Simulation summary

- orthorhombic In<sub>2</sub>GaP<sub>2</sub>As (space group Imm2): DFT (PBE) computed band gap 0.34 eV
- hexagonal IrRhCu<sub>6</sub> (space group P-6m2): DFT (PBEsol) computed band gap 0.00 eV
- calcite-type indium orthoborate: DFT (PBEsol) computed band gap 2.85 eV; vs experimental value: band gap 5.3 eV (calcite type, powder)
- triclinic ordered Hf<sub>0.75</sub>Zr<sub>0.25</sub>O<sub>2</sub> (space group P1), biaxial ε<sub>∥</sub> = +1.5%, (001) plane: PBE0@PBE computed band gap 6.72 eV
- hexagonal WS<sub>3</sub> (tungsten trisulphide) (space group P6/mmm): DFT (PBE) computed band gap 0.00 eV
- rock-salt barium telluride, +1.2% [001] uniaxial strain: PBEsol0 computed band gap 2.74 eV
- HfTiS4, sheet, on the lattice of HfTiSe4: HSE06 hybrid DFT computed band gap 1.65 eV
- monoclinic InGa<sub>2</sub>AlAs<sub>4</sub> (space group Pm): GW (G0W0 from PBE) computed band gap 1.26 eV
- t-zirconium oxide, +2% [110] uniaxial strain: DFT (PBEsol) computed band gap 3.79 eV; vs experimental value: unstrained ZrO2 (tetragonal, P42/nmc): band gap 5.8 eV
- theta-aluminium oxide: HSE06@PBE computed band gap 6.67 eV; vs experimental value: band gap 7.4 eV (θ)
- SrHfBi2Sb4 (space group P4/mmm), at 4 GPa: DFT (PBEsol) computed band gap 0.00 eV
- monoclinic NbWS<sub>4</sub> (space group Cm), biaxial ε<sub>∥</sub> = +2%, (100) plane: PBE+D3(BJ) computed band gap 0.00 eV
- rhombohedral Co<sub>3</sub>PdPt<sub>3</sub> (space group R3), constrained to the Co<sub>3</sub>PdNi<sub>3</sub> lattice: DFT (PBE) computed band gap 0.00 eV
- hexagonal BN (boron nitride) (space group P-6m2), +0.5% [11-20] uniaxial strain: DFT-LDA computed band gap 4.17 eV; vs experimental value: unstrained BN (P-6m2): optical gap 6.04 eV (deep-UV cryogenic micro-photoluminescence of the exciton)
- monoclinic MgScSe<sub>2</sub>I (space group P2/m), constrained to the MgAlSe<sub>2</sub>I lattice: B3LYP computed band gap 2.39 eV
- monoclinic MgZnAs<sub>2</sub>O<sub>7</sub> (space group C2): PBE+D3 (remark: doubtful: the cell isn't fully relaxed) computed band gap 2.24 eV
- chalcopyrite magnesium silicon arsenide (space group I-42d): HSE06@PBE computed band gap 1.84 eV; vs experimental value: optical gap 1.83 eV (at an unstated temperature)
- orthorhombic perovskite potassium niobium oxide, Pm starting geometry: r2SCAN meta-GGA computed band gap 2.39 eV
- rutile germanium oxide (space group P4<sub>2</sub>/mnm): HSE06 hybrid DFT computed band gap 3.30 eV; vs experimental value: band gap 4.68 eV (rutile)
- tetragonal Ni<sub>2</sub>AlSb (space group P4mm), biaxial ε<sub>∥</sub> = -1.5%, (100) plane: DFT (PBEsol) computed band gap 0.00 eV
- In2AlN3 (space group P-3m1), at 8 GPa: r2SCAN meta-GGA computed band gap 1.95 eV
- tetragonal LiLaVO<sub>4</sub> (space group P4/nmm), spin-restricted: HSE06 hybrid DFT computed band gap 0.00 eV
- trigonal Ru<sub>3</sub>Ir<sub>2</sub>Co (space group P-3m1), +1.5% [0001] uniaxial strain, lateral dimensions fixed: PW91 computed band gap 0.00 eV
- monoclinic Ba<sub>2</sub>Sc<sub>4</sub>HfZrO<sub>12</sub> (space group Pm), under an applied pressure of 16 GPa: HSE06 hybrid DFT computed band gap 5.16 eV